formula	symmetry	system	functional	remark	result	experiment
Ca$_4$O$_5$S$_3$Sn$_2$	Pm, no. 6	-	HSE06	-	computed direct band gap 1.906 eV	-
BGa$_3$N$_2$P$_2$	P3m1, no. 156	-	PBEsol+D3(BJ)	doubtful: it includes the strain energy of another functional's geometry	formation energy per atom -0.28 eV per atom	-
Fe$_4$Ga$_3$Zn	R-3m, no. 166	-	PBEsol	-	magnetic moment 0.50 μB/atom	-
BiNb$_4$Pb$_4$Sb$_3$	I4mm, no. 107	-	PET-OMat-S (machine-learned potential)	-	cell volume per atom 24.1 A^3/atom	-
Ba$_2$IrO$_6$Sc	Fm-3m, no. 225	-	PBEsol	-	bulk elastic modulus 162 GPa	-
Ag$_6$Au$_2$In$_3$Pd	P3m1, no. 156	-	MACE-MPA-0 (machine-learned potential)	-	elastic stiffness constant C$_{11}$ 116.3 GPa; elastic stiffness constant C$_{12}$ 72.24 GPa; elastic stiffness constant C$_{13}$ 51.32 GPa; elastic stiffness constant C$_{33}$ 119.4 GPa; elastic stiffness constant C$_{44}$ 8.52 GPa	-
NiSe$_4$W	P2/c, no. 13	-	PBEsol	-	mean density of states in a window of roughly ±0.4 eV centred on E$_F$ 0.626 states/eV per atom	-
Hf3Si3N8	C2	+1% biaxial strain in the (001) plane	PBEsol	-	cell volume per atom 11.7 A^3/atom	-
Bi$_3$Mg$_4$O$_{14}$Sb	C2/m, no. 12	-	SevenNet-l3i5 (machine-learned potential)	without LO-TO splitting	highest optical phonon frequency at Γ 740 cm^-1	-
La2Rh3Al	R-3m	-	PBEsol	-	lowest optical phonon frequency at Γ (imaginary shown as negative) 84.94 cm^-1	-
BiC$_2$Pb$_3$Y$_8$	Amm2, no. 38	+1.6% isotropic strain within the (001) plane	r²SCAN	-	computed band gap 0.00 eV	-
rhombohedral AgSbTe$_2$	-	-	WC	-	longitudinal wave speed c$_L$ in a polycrystal 3.645 km s⁻¹; shear sound speed (polycrystalline) 1.788 km s⁻¹; Θ$_D$ (elastic) 198.9 K	AgSbTe2 (alloy, Fm-3m): longitudinal speed of sound = 2.758 km/s (97% dense, ultrasonic pulse-echo), transverse speed of sound = 1.629 km/s (97% dense, ultrasonic pulse-echo)
Ag$_2$Co$_2$CuIr	C2/m, no. 12	-	PET-OMat-S (machine-learned potential)	-	bulk elastic modulus 140 GPa	-
Al$_3$As$_3$Ga$_4$N$_4$	Imm2, no. 44	-	r²SCAN	-	cell volume per atom 15.0 A^3/atom	-
Cu$_{12}$In$_3$Sn	P4/mmm, no. 123	-	r²SCAN+rVV10	-	formation energy per atom 0.02 eV per atom	-
Co$_3$MnPt$_2$	C2/m, no. 12	+1.5% strain applied along the [010] axis	PET-OMat-S (machine-learned potential)	-	total energy per atom referenced to zero strain 1.692 meV per atom; uniaxial stress (+ tensile, − compressive) 3.025 GPa	-